Calculated properties

Q: What does PET-OMat-S (machine-learned potential) give for PtAg3Cu4 (Pmm2)?
A: The volume is 14.5 Å³ per atom.

Task: estimate the BLYP result for Hf3Rh (Pm-3n).
Answer: volume 20.3 Å³ per atom

Q: What does DFT-HSE06 give for BeCu2SiS4 (I-42m, #121)?
A: The volume is 16.8 Å³ per atom.

Q: What does DFT-PBEsol give for SrGeP2O8 (C2/m) (+1.2% biaxial strain in the (001) plane)?
A: The volume is 12.4 Å³ per atom.
In experiments on unstrained SrGeP2O8 (C2/c), the volume is 12.17 Å³/atom (293 K, diffraction).